tetragonal Nb2W2C3 (space group I4/mmm, tetragonal); GGA-PBEsol; volume: 11.8 Å³/atom
trigonal GaAl2PAs2 (space group P3m1, trigonal); GGA-PBEsol; volume: 22.0 Å³/atom
rock-salt strontium selenide, -0.75% [001] uniaxial strain; GGA-PBE; volume: 31.3 Å³/atom; vs measured: unstrained SrSe (Fm-3m): volume = 30.23 Å³/atom (diffraction)
trigonal MgCdBeS3 (space group P3m1, trigonal); PET-OMAD-S (machine-learned potential); volume: 20.3 Å³/atom
B2 nickel monoaluminide; LDA; volume: 11.4 Å³/atom; vs measured: volume = 11.96 Å³/atom (diffraction)
alpha-zirconium, P = 4.5 GPa; PET-OMAD-S (machine-learned potential); volume: 21.4 Å³/atom; vs measured: Zr (P63/mmc) at ambient pressure: volume = 23.28 Å³/atom (diffraction)
tetragonal BAl2P2As (space group I-4m2, tetragonal); PBE+D3; volume: 18.3 Å³/atom
zinc-blende cadmium sulphide (space group F-43m, cubic), P = 4 GPa; r²SCAN; volume: 23.9 Å³/atom; vs measured: CdS (F-43m) at ambient pressure: volume = 24.81 Å³/atom (diffraction)
tetragonal CdZn2Te3 (space group I-4m2, tetragonal); PET-OMat-S (machine-learned potential); volume: 31.7 Å³/atom
NbTaMo2 (space group Fm-3m); GGA-PBE; volume: 16.8 Å³/atom
zinc-blende beryllium sulphide, +1% [110] uniaxial strain; rSCAN; volume: 14.5 Å³/atom
AlB2-type molybdenum diboride; PET-MAD-S 1.6 (machine-learned potential); volume: 8.8 Å³/atom; vs measured: volume = 8.27 Å³/atom (diffraction)
C15 ZrMo2 (space group Fd-3m), at 5 GPa; PET-OMAD-S (machine-learned potential); volume: 17.3 Å³/atom; vs measured: ZrMo2 (Fd-3m) at ambient pressure: volume = 17.92 Å³/atom (diffraction)
hcp hafnium, P = 3 GPa; LDA; volume: 20.4 Å³/atom; vs measured: Hf (P63/mmc) at ambient pressure: volume = 22.35 Å³/atom (diffraction)
cubic Li2AuSn (space group F-43m, cubic), P = 8 GPa; GGA-PBEsol; volume: 15.1 Å³/atom; vs measured: Li2AuSn (F-43m) at ambient pressure: volume = 16.68 Å³/atom (diffraction)
cubic CsAu (cesium auride) (space group Pm-3m, cubic); SevenNet-0+D3(BJ) (machine-learned potential); volume: 38.6 Å³/atom; vs measured: volume = 38.71 Å³/atom (diffraction)